Computed values

alpha-Ti [P63/mmc] / DFT-PBE / C13: 77.02 GPa / C33: 190.3 GPa / C44: 41.74 GPa / polycrystalline Poisson's ratio ν (Hill average): 0.333 / polycrystalline longitudinal elastic wave velocity v_l: 6.094 km/s / v_t (polycrystal): 3.047 km/s [experiment: C13 69 GPa (hcp), C33 181 GPa (hcp alpha, single crystal, ultrasonic), C44 46.5 GPa (experimental value quoted from Landolt-Börnstein), Poisson's ratio 0.34 (hcp), longitudinal speed of sound 6.07 km/s (polycrystal, 295 K), transverse speed of sound 3.125 km/s (polycrystal, 295 K)]
trigonal calcium cadmium zinc antimonide CaCdZnSb₂ [#156], +2% isotropic strain within the (0001) plane / rSCAN / near-Fermi-level density of states (DOS, window half-width ≈ 0.2 eV): 0.023 states/eV per atom
Nb4MoCN4 [R3m] / DFT-PBE / mass per unit volume: 8.234 g/cm³ / mean nearest-neighbor separation: 2.191 Å / unit-cell parameter a: 3.139 Å / cell parameter along the c axis: 37.98 Å / mean distance between the molybdenum site and the 6 closest atoms: 2.192 Å
monoclinic ordered AlP₀.₅As₀.₅ [#9] / DFT-PBEsol / formation energy from the elements: -0.50 eV per atom
CsCuCrF6 [C2/c] / DFT-r2SCAN / largest on-site spin moment: 2.850 μB
hexagonal BN, +2.4% isotropic strain within the (0001) plane / GW (G₀W₀@PBE) / calculated band gap: 4.90 eV [experiment: unstrained BN (hexagonal, P63/mmc): band gap 6.5 eV (approximate value)]
cubic Pt [#225] / TPSS / bulk modulus B: 273 GPa [experiment: bulk modulus 280 GPa (isothermal)]
tetragonal HfSi₅N₈ [#82] / PET-MAD-S 1.6 (machine-learned potential) / modulus of rigidity (Hill average): 93.68 GPa / Young's modulus E in the Hill approximation: 248.6 GPa / C11: 311.2 GPa / C12: 245.3 GPa / C13: 189.9 GPa / C33: 294.9 GPa